DFT results

- Y2C (P63/mmc): AM05 (remark: doubtful: it includes the strain energy of another functional's geometry) formation enthalpy -0.28 eV/atom
- K6O2S (P-31m): PBEsol (remark: without LO-TO splitting) top zone-centre optical mode 293 cm⁻¹
- rock-salt CdO: r²SCAN+D3(BJ) average volume per atom 13.0 Å³/atom [experiment: volume 12.95 Å³/atom (diffraction)]
- V2MoZn (P4/nmm): PBEsol min. optical phonon freq. at Γ (imag. as negative) 67.29 cm⁻¹
- Ca3MoO6 (R-3): HSE06 lattice constant a 9.334 angstrom, c-axis lattice parameter 10.95 angstrom, density 3.764 g/cm^3, ⟨d_NN⟩ 2.029 angstrom
- MgInAlO4 (Imma): PET-MAD-S 1.6 (machine-learned potential) average volume per atom 11.1 Å³/atom
- Mg2SnS3O (Cm): PBEsol min. optical phonon freq. at Γ (imag. as negative) 73.36 cm⁻¹
- Rb2Sn2SbBi (Cm): PBEsol lattice constant a 7.713 angstrom, b 4.476 angstrom, c-axis lattice parameter 13.50 angstrom, density 5.268 g/cm^3, ⟨d_NN⟩ 3.184 angstrom, average bond length from Sn to its 3 closest atoms 2.948 angstrom
- YAlCO (R-3m): MACE-MPA-0 (machine-learned potential) elastic tensor component C44 92.08 GPa, Hill-averaged Poisson ratio 0.258, aggregate compressional wave velocity V_P 7.920 km s⁻¹, aggregate shear-wave velocity V_S 4.525 km s⁻¹, Debye temperature derived from elastic moduli 627.5 K
- ordered RbVBr1.5Cl1.5 (Pm): PBEsol (remark: not the ground state; doubtful: two programs disagree under PBEsol) max. atomic spin moment m_s 2.513 Bohr magnetons, ΔE_mix vs. P63/mmc RbVBr3 and P63/mmc RbVCl3 14.40 meV atom⁻¹
- ordered BaZn2AlSi0.5Ge0.5 (Amm2), -0.75% [001] uniaxial strain: PET-MAD-S 1.6 (machine-learned potential) min. optical phonon freq. at Γ (imag. as negative) 40.07 cm⁻¹
- Mg2LaTaO6 (P21/c): HSE06 calculated bandgap energy 5.64 eV
- SiSe2 (I-42d), external pressure of 1.5 GPa: r2SCAN (remark: without LO-TO splitting) top zone-centre optical mode 456 cm⁻¹ [experiment: SiSe2 (bulk chain structure of edge-sharing tetrahedra, Ibam) at ambient pressure: highest zone-centre phonon 515 cm⁻¹ (Raman)]
- Dion–Jacobson phase CsSr2Nb3O10: r²SCAN+D3(BJ)-ATM average volume per atom 14.9 Å³/atom [experiment: volume 14.71 Å³/atom (diffraction)]
- Mg3Sc2Os (P4/mmm): MACE-MPA-0 (machine-learned potential) formation enthalpy -0.23 eV/atom
- Cd4Hg3S6Se (R3m): PET-MAD-S 1.6+D3(BJ) (machine-learned potential) bulk modulus K 59 GPa